1. scheelite-type WSrO4: LAK calculated widest gap near the Fermi level 4.942 eV, calculated gap between filled and empty levels 4.942 eV
2. Zn2MgO3 (space group No. 119), neutral antisite Mg on the Zn sublattice (MgZn), under -2.4% of biaxial strain in the (001) plane, 30-atom cell: HSE06@PBE calculated widest gap near the Fermi level 3.413 eV, calculated gap between filled and empty levels 3.413 eV [observed: Zn2MgO3 (alloy, P63mc): band gap 3.99 eV (film, optical transmission)]
3. W2SSe2Te (space group No. 156), neutral Te vacancy (VTe), 24-atom cell: r2SCAN+D3(BJ) calculated widest gap near the Fermi level 0.658 eV, calculated gap between filled and empty levels 0.658 eV
4. Al8As7Sb (space group No. 5), substitutional Sn impurity at the Al site (SnAl) (site 2 of 4), 1 in 16: LAK calculated widest gap near the Fermi level 1.800 eV, calculated gap between filled and empty levels 0.000 eV
5. GaIn3PAs3 (space group No. 6), neutral As vacancy (VAs) (site 2 of 3), 32-atom cell: DFT (PBE) calculated widest gap near the Fermi level 0.607 eV, calculated gap between filled and empty levels 0.000 eV
6. akimotoite (MgSiO3), substitutional Li impurity at the Mg site (LiMg), 1 in 8: DFT (PBEsol) calculated widest gap near the Fermi level 6.067 eV, calculated gap between filled and empty levels 0.000 eV [observed: undoped MgSiO3 (enstatite, Pbca): band gap 8.8 eV (300 K, normal-incidence specular reflectance)]
7. GaInS3 (space group No. 161), substitutional Pb impurity at the Ga site (PbGa), 1 in 8: DFT (r2SCAN) calculated widest gap near the Fermi level 0.633 eV, calculated gap between filled and empty levels 0.000 eV [observed: undoped GaInS3 (P61): band gap 2.73 eV (imaging spectroscopic ellipsometry)]
8. ZrHf3O8 (space group No. 38), neutral O vacancy (VO) (site 5 of 6), 24-atom cell: DFT (PBE) calculated widest gap near the Fermi level 2.796 eV, calculated gap between filled and empty levels 1.249 eV
9. Si (space group No. 2), neutral single vacancy (VSi) (site 3 of 4), 32-atom cell: hybrid DFT (HSE06) calculated widest gap near the Fermi level 0.647 eV, calculated gap between filled and empty levels 0.647 eV [observed: undoped Si (diamond, Fd-3m): band gap 1.14 eV]
10. wurtzite ZnSe (space group No. 186), substitutional As impurity at the Se site (AsSe), 1 in 18: rev-vdW-DF2 calculated widest gap near the Fermi level 1.117 eV, calculated gap between filled and empty levels 0.000 eV [observed: undoped ZnSe (wurtzite, P63mc): band gap 2.8 eV (0 K, direct)]
11. Al6PAs3Sb2 (space group No. 1): DFT (PBEsol) calculated widest gap near the Fermi level 0.630 eV, calculated gap between filled and empty levels 0.630 eV
12. Na2PdC2 (space group P-3m1), Sr substituting for Na, under -1.2% of biaxial strain in the (0001) plane (on the ordered crystal's own axes), 1 in 12: DFT (PBEsol) calculated widest gap near the Fermi level 0.767 eV, calculated gap between filled and empty levels 0.000 eV [observed: undoped Na2PdC2 (P-3m1): smallest direct gap 2.09 eV (powder, diffuse reflectance)]
13. Al3LuO6 (space group No. 146): hybrid DFT (HSE06) calculated widest gap near the Fermi level 6.950 eV, calculated gap between filled and empty levels 6.950 eV
14. GeSi2N4 (space group No. 9), neutral antisite Si on the Ge sublattice (SiGe), 28-atom cell: DFT (PBE) calculated widest gap near the Fermi level 3.451 eV, calculated gap between filled and empty levels 3.451 eV
15. Pt2SnS6 (space group No. 164): optB86b-vdW calculated widest gap near the Fermi level 0.258 eV, calculated gap between filled and empty levels 0.258 eV
16. Ge3Si7 (space group No. 1), neutral H interstitial (H(i)), 30-atom cell: LAK calculated widest gap near the Fermi level 0.914 eV, calculated gap between filled and empty levels 0.000 eV [observed: Si0.7Ge0.3 (alloy, amorphous): optical gap 1.55 eV (film, hydrogenated (a-Si1-xGex:H), glow discharge)]
17. GaAlAsSb (space group R3m), Ge substituting for As, under +2% of biaxial strain in the (0001) plane (on the ordered crystal's own axes), 1 in 7: DFT (PBE) calculated widest gap near the Fermi level 0.274 eV, calculated gap between filled and empty levels 0.000 eV
18. LiSiNO (space group Pca21), neutral Li-on-Si antisite, 32-atom cell: PBE0@PBE calculated widest gap near the Fermi level 4.863 eV, calculated gap between filled and empty levels 1.800 eV, net spin moment of the cell 3 μB, largest spin moment on one atom 0.374 μB
19. CdZnC2O6 (space group No. 148), neutral O vacancy (VO), 40-atom cell: r2SCAN+D3(BJ) calculated widest gap near the Fermi level 3.459 eV, calculated gap between filled and empty levels 3.459 eV
20. Al2GaInP4 (space group No. 111): DFT-LDA calculated widest gap near the Fermi level 1.438 eV, calculated gap between filled and empty levels 1.438 eV
21. SnPb4Te5 (space group No. 12): HSE06@PBE calculated widest gap near the Fermi level 0.716 eV, calculated gap between filled and empty levels 0.716 eV [observed: Pb0.8Sn0.2Te (alloy, Fm-3m): band gap 0.21 eV (300 K, p-type, electrolyte contact, near-surface region, capacitance-voltage extrapolation)]
22. Sc3Y2N5 (space group I4/mmm), neutral N vacancy (next to 1 Sc and 5 Y), 50-atom cell: r2SCAN+D3(BJ) calculated widest gap near the Fermi level 0.556 eV, calculated gap between filled and empty levels 0.000 eV
23. Al4ZnMgO8 (space group No. 1), substitutional Sn impurity at the Al site (SnAl) (site 4 of 4), 1 in 8: DFT (PBE) calculated widest gap near the Fermi level 2.008 eV, calculated gap between filled and empty levels 0.000 eV
24. TiZrBa2O6 (space group No. 8), neutral Cu interstitial (Cu(i)), 30-atom cell: DFT (PBEsol) calculated widest gap near the Fermi level 1.580 eV, calculated gap between filled and empty levels 0.000 eV [observed: undoped TiZrBa2O6 (alloy, Pm-3m): band gap 3.3 eV (diffuse reflectance)]